{"formula": "20 µm, 4×10¹⁵ cm⁻³ doped 2H-BN drift layer", "xc": "PBEsol", "ΔEf relative to the binaries [meV/atom]": 16.4}
{"formula": "SiHCl₃ (T = 300 °C)", "xc": "Our DFT code (PBE-D3)", "E_saddle (oxide) [eV]": 0.51, "oxide-surface reaction energy [eV]": -0.35, "log₁₀(selectivity for oxide)": -3.77, "log₁₀(exposure to coat the hole/(Pa·s))": 2.68}
{"formula": "GaInAs2 at −1.5% strain", "xc": "VASP (mBJ)", "log₁₀ C_eeh (direct) [cm⁶/s]": -29.77, "log10(direct Auger coefficient Cp) [cm⁶/s]": -28.06, "lower of the Γ–X and Γ–L valley separations [eV]": 0.474}
{"formula": "Li₃YI₆ (lithium yttrium iodide)", "sg": "C2/m", "case": "point defect Te_{I}", "xc": "the study of a defect (r2SCAN+rVV10, against HSE06's band edges)", "defect formation energy at mid-gap under the most favorable growth conditions [eV]": 1.02, "energy of the luminescence band maximum [eV]": 1.72, "defect capture barrier Eb (classical) [eV]": 0.99}
{"formula": "10^20.55 cm⁻³ Nb-doped MoS₂ from growth at 1100 °C and anion share 0.8", "xc": "HSE06 with charged-cell correction", "acceptor level EA [eV]": 0.167}
{"formula": "SiO2: α-quartz with 1 O and 1 P added, and 1 Si removed, in charge state +1, structure 0089a8", "xc": "r2SCAN", "energy relative to the initial configuration [eV]": -0.27}
{"formula": "Mg₂CuIn₂", "sg": "I4/mmm", "xc": "r2SCAN", "average volume per atom [Å³/atom]": 20.5}
{"formula": "NbN-gated GaN with a 14-monolayer nitride barrier (layer sequence 9×Al, 1×In, 4×Al) and In in channel monolayer 5 at strain ε = −2%", "xc": "Our DFT code (LDA)", "remark": "planes in order from the GaN", "sheet carrier density [10¹²/cm²]": 18.0, "minimum intralayer buckling δ_min of the nitride planes [Å]": 0.57, "2DEG depth [Å]": 9.93, "energy spacing of the quantised sub-bands [eV]": 0.957}
{"formula": "0.6 µm of Al3InAs4, doped to 2e15 cm⁻³", "xc": "PBEsol", "ΔEf relative to the binaries [meV/atom]": 8.6}
{"formula": "CaRu₂B₂", "sg": "Fddd", "xc": "r2SCAN", "average volume per atom [Å³/atom]": 14.5}
{"formula": "geikielite (MgTiO3)", "sg": "R-3", "xc": "r2SCAN+rVV10", "computed smallest valence-to-conduction band separation at the same k-point [eV]": 4.08, "observed": "band gap = 3.7 eV (298 K)"}
{"formula": "GdCo4P4", "sg": "P4/mmm", "xc": "r2SCAN", "E_f [eV/atom]": -0.68}
{"formula": "DyPdAuSi2", "sg": "I-4m2", "xc": "r2SCAN", "E_f [eV/atom]": -0.81}
{"formula": "Pb₃GeO₅", "sg": "P2₁", "xc": "r2SCAN", "average volume per atom [Å³/atom]": 17.2, "observed": "volume = 16.69 Å³/atom (diffraction)"}
{"formula": "Li8HgCd3Cl16", "sg": "Pm", "case": "(001) surface", "xc": "band alignment in G0W0 (on r2SCAN's bands)", "G0W0 ionization potential [eV]": 10.10, "depth of the G0W0 conduction band minimum below the vacuum level at the most stable surface [eV]": 5.15}
{"formula": "Cs₂CaHf₁₁N₁₆(0001) surface", "sg": "P3̄m1", "xc": "r2SCAN", "E_vac − E_VBM [eV]": 2.18}
{"formula": "CsLaSiS₄", "sg": "Pnma", "xc": "r2SCAN+rVV10", "average volume per atom [Å³/atom]": 27.7}
{"formula": "Cs5GdO4", "sg": "P21/m", "xc": "r2SCAN", "ρ_calc [g/cm3]": 5.40, "energy above the lowest-energy combination of other phases [meV/atom]": 14, "cohesive energy [eV/atom]": 3.66}
{"formula": "ThZnSbN", "sg": "P4/nmm", "xc": "r2SCAN", "average volume per atom [Å³/atom]": 21.2}
{"formula": "Y₆Ag₄Hg₃O₁₄", "sg": "P6₃/m", "case": "point defect Ca_{Y}", "xc": "the study of a defect (r2SCAN, against HSE06's band edges, with one trapped carrier's self-interaction removed)", "defect formation energy at mid-gap under the most favorable growth conditions [eV]": 0.25}
{"formula": "HO–Si–O–Si(O)(O)–OCH3 dimers at +0.5% strain", "xc": "VASP (PBE, initial state)", "O(1s) core-electron binding energy shift [eV]": -0.50, "ΔEB(Si 2p) of the right atom [eV]": 1.82}
{"formula": "Tl₂Mn₂O₇", "sg": "Fd3̄m", "xc": "r2SCAN+U", "E_f [eV/atom]": -1.43}
{"formula": "MoSe2 with 40% MoS2, doped with 10^20.6 cm⁻³ Nb, grown at 1100 °C with anion share 0.65", "xc": "VASP (PBEsol with hybrid band edges)", "log10 of the hole concentration in cm⁻³": 20.60, "acceptor level EA [eV]": 0.159, "supersaturation (μ − μ_sat) [eV]": -0.0138}
{"formula": "10^20.7 cm⁻³ Nb-doped MoSe₂ from growth at 800 °C and anion share 0.6", "xc": "Our DFT code (r2SCAN)", "remark": "an upper limit", "log10 of the compensating charge density in cm⁻³": 12}
{"formula": "PrRu₂P₂", "sg": "I4/mmm", "xc": "r2SCAN", "remark": "4f levels left out", "computed E_gap [eV]": 0.00}
{"formula": "GaAs:C with 40% AlAs ([C] = 10^19.9 cm⁻³, T_growth = 900 °C, anion share 0.7)", "xc": "VASP (PBEsol with hybrid band edges)", "remark": "in holes, at the solubility limit", "base-10 logarithm of the doping limit per cm³": 7.009}
{"formula": "YRu2P2", "sg": "I4/mmm", "xc": "LDA", "computed E_gap [eV]": 0.00}
{"formula": "[SV]⁰ point defect in the 3C polytype of SiC at (+0.8, +0.8, 0) percent strain", "xc": "Our DFT code (PBE)", "zero-phonon energy E_ZPL [eV]": 0.6892, "Huang-Rhys coupling constant S": 2.11, "Stark dipole (z component) [D]": -1.90}
{"formula": "KYF₄ (potassium yttrium tetrafluoride)", "sg": "P4/mmm", "xc": "HSE06", "computed E_gap [eV]": 8.71}
{"formula": "vacancy-ordered double perovskite cesium hexachlorostannate", "xc": "the study of doping limits (r2SCAN+rVV10, against HSE06's band edges)", "p-type doping limit relative to the valence band maximum [eV]": 1.27, "depth of the n-type pinning level below the bottom of the conduction band [eV]": -0.74, "higher of the two doping limits, each measured into the gap from its band edge [eV]": 1.27}
{"formula": "LaCO", "sg": "C2/m", "case": "compare: mixture", "xc": "LDA against the same mixture", "ΔE_LDA vs. competing-phase mixture [meV/atom]": 127}
{"formula": "AgTaO(SeO₃)₂", "sg": "Cmcm", "xc": "a hybrid's calculation of manganese's light (HSE06 ΔSCF on r2SCAN+U's structure, scaled to measurement)", "Mn⁴⁺ ²E emission energy [eV]": 1.83}